Compound & Space group & Case & Theory & Remark & Average volume per atom [Å³/atom] & experiment \\
\hline
Ta2Cd & Fmmm & - & GGA-PBEsol & - & 18.3 & - \\
In$_{2}$Zn$_{2}$S$_{2}$Se$_{3}$ & P$\bar{3}$m1, no. 164 & - & PET-MAD-S 1.6+D3(BJ) (machine-learned potential) & - & 23.1 & - \\
AgO2F & C2221 & - & LDA & - & 11.9 & - \\
Mo$_{2}$NbS$_{3}$Se$_{3}$ & Cm, no. 8 & - & rVV10 & - & 20.3 & - \\
U2Ta & I4/mmm & - & HSE & - & 19.5 & - \\
Al$_{3}$InN$_{3}$As & Cm, no. 8 & - & GGA-PBEsol & - & 16.4 & - \\
Mo$_{3}$NbZr$_{2}$ & R$\bar{3}$m, no. 166 & - & mBEEF & - & 18.3 & - \\
WIn$_{6}$O$_{12}$ & R$\bar{3}$, no. 148 & under biaxial strain of +0.8% in the (10$\bar{1}$0) plane & HSE & - & 12.4 & unstrained WIn6O12 (R-3): volume 12.19 Å³/atom (diffraction) \\
Re$_{3}$Ir & Pm$\bar{3}$m, no. 221 & - & HSE & - & 14.2 & - \\
V$_{3}$Se$_{4}$ & P$\bar{1}$, no. 2 & uniaxial strain ∥ [001]: +0.75% & r²SCAN & doubtful: it relaxed to a cell whose proportions differ from the given one's by over 8% & 19.7 & unstrained V3Se4 (C2/m): volume 18.24 Å³/atom (diffraction) \\
Zn3Al2Se6 & R3 & - & GGA-PBEsol & - & 23.4 & - \\
stannite SnCu$_{2}$BeSe$_{4}$ & I$\bar{4}$2m, no. 121 & - & r²SCAN & - & 21.5 & - \\
AlPd$_{2}$Nb & P4/mmm, no. 123 & - & r²SCAN & - & 15.1 & - \\
Ni$_{2}$Co$_{3}$IrTa$_{2}$ & Cmmm, no. 65 & - & MACE-MPA-0 (machine-learned potential) & - & 12.8 & - \\
SnCdCu$_{2}$Te$_{4}$ & I$\bar{4}$2m, no. 121 & uniaxial strain ∥ [110]: +2% & CHGNet 0.3.0 (machine-learned potential) & - & 31.2 & - \\
Ag$_{5}$SbO$_{4}$Te & P4/nmm, no. 129 & - & SevenNet-l3i5 (machine-learned potential) & - & 18.9 & - \\
α-silver gallium oxide & - & uniaxial strain ∥ [0001]: +1.6% & HSE & - & 12.2 & unstrained AgGaO2 (Pna21): volume 13.59 Å³/atom (293 K, diffraction) \\
Rh$_{3}$V & Pm$\bar{3}$m, no. 221 & - & TPSS & - & 13.5 & volume 13.66 Å³/atom (diffraction) \\
Sn$_{2}$Cu$_{5}$Au & Pmm2, no. 25 & - & r²SCAN & - & 15.0 & - \\
Sn$_{4}$Si$_{3}$ & R3m, no. 160 & - & r²SCAN & - & 28.3 & - \\
scheelite-type gadolinium arsenate & - & - & GGA-PBEsol & - & 11.9 & - \\
PbGe3SSe3 & Cm & -2.25% uniaxial strain along [010] & GGA-PBEsol & - & 22.8 & - \\
CuCa$_{2}$BaSi$_{2}$O$_{8}$ & P$\bar{3}$m1, no. 164 & - & SevenNet-0 (machine-learned potential) & - & 12.9 & - \\
MoW$_{2}$Se$_{6}$ & P$\bar{6}$m2, no. 187 & under biaxial strain of -0.75% in the (0001) plane & rev-vdW-DF2 & - & 20.9 & - \\